| Crystal | Space group | Case | Functional | Volume [Å³/atom] | lab value |
|---|---|---|---|---|---|
| KFeSe2 | C2/c | - | DFT-PBEsol | 25.6 | - |
| AgCo₃ | P-6m2, No. 187 | - | DFT-PBEsol | 12.1 | - |
| LiCu3 | I4/mmm | - | PBE+D3(BJ) | 11.3 | - |
| WSnO₅ | Pm, No. 6 | (010) plane strained biaxially by +1.5% | DFT-PBE | 14.4 | - |
| GeSi₂O₆ | C2, No. 5 | (001) plane strained biaxially by -1% | DFT-r2SCAN | 12.7 | - |
| copper monosulfide | P4₂/mmc, No. 131 | under uniaxial strain of +1.5% in the [110] direction | MACE-MPA-0 (machine-learned potential) | 18.1 | unstrained CuS (P63/mmc): volume = 17.01 Å³/atom (diffraction) |
| cubic potassium hexabromostannate | Fm-3m, No. 225 | (110) plane strained biaxially by -0.5% | RPBE | 36.5 | - |
| Cd7ZnSe8 | P3m1 | - | Stillinger-Weber (force field) | 27.0 | - |
| BiNbLi₂O₆ | R3, No. 146 | (0001) plane strained biaxially by +1.2% | DFT-PBEsol | 12.2 | - |
| MgLa₂O₄ | I4/mmm, No. 139 | - | CHGNet 0.3.0 (machine-learned potential) | 14.9 | - |
| SnZrHfS₆ | P3m1, No. 156 | - | PET-OMAD-S+D3(BJ) (machine-learned potential) | 20.6 | - |
| ZrSnS₂ | R-3m, No. 166 | P = 1 GPa | MACE-MPA-0 (machine-learned potential) | 22.1 | - |
| demicheleite-(Br) (bismuth sulfide bromide) | - | under uniaxial strain of +3.6% in the [010] direction | PET-OMat-S+D3(BJ) (machine-learned potential) | 27.0 | unstrained BiSBr (Pnma): volume = 26.00 Å³/atom (diffraction) |
| TiZrHf₂O₈ | C222, No. 21 | under uniaxial strain of +0.8% in the [001] direction | DFT-r2SCAN | 13.4 | - |
| CuGaSe2 | Pmn21 | -1% biaxial strain in the (100) plane | DFT-PBEsol | 22.0 | unstrained CuGaSe2 (I-42d): volume = 21.76 Å³/atom (293 K, diffraction) |
| KOs2S6 | Fd-3m | at 8 GPa | DFT-PBEsol | 20.3 | - |
| HgMgO₂ | P3m1, No. 156 | - | RPBE | 15.5 | - |
| CuNi | Pm-3m, No. 221 | - | MEAM (force field) | 11.3 | - |
| ZnHgMg₂O₄ | P4/mmm, No. 123 | - | DFT-PBEsol | 11.2 | - |
| Zn₂Hg₂S₃Se | P3m1, No. 156 | - | AM05 | 23.2 | - |
| Si₄Ge₃Sn | Pm, No. 6 | (100) plane strained biaxially by -1.5% | PET-MAD-S 1.6 (machine-learned potential) | 22.2 | - |
| Ge2Si3 | C2/m | +1% biaxial strain in the (001) plane | Tersoff (force field) | 21.3 | - |
| SnMn₃ | P6₃/mmc, No. 194 | (0001) plane strained biaxially by +1.6% | PET-OMat-S (machine-learned potential) | 13.4 | - |
| W₂SeTe₃ | P3m1, No. 156 | (0001) plane strained biaxially by +2.4% | rVV10 | 26.1 | - |